Simulation summary

According to MACE-MPA-0 (machine-learned potential), LaThN2I (P21/m) (at 3 GPa) (remark: without LO-TO splitting) has a top optical phonon of 567 cm⁻¹. At the MACE-MPA-0 (machine-learned potential) level, VMn$_2$ (I4/mmm, No. 139) (remark: without LO-TO splitting) shows a top optical phonon of 275 cm⁻¹. At the r2SCAN meta-GGA level, Na2LiInBr2Cl4 (P1) (remark: without LO-TO splitting) shows a top optical phonon of 270 cm⁻¹. According to HSE06+D3, CBrN (Pmmn, No. 59) (under 4 GPa pressure) (remark: without LO-TO splitting) has a top optical phonon of 2344 cm⁻¹. Measurements on CBrN (Pmmn) at ambient pressure find a highest zone-centre phonon of 2190 cm⁻¹ (polycrystal, 78 K, Raman).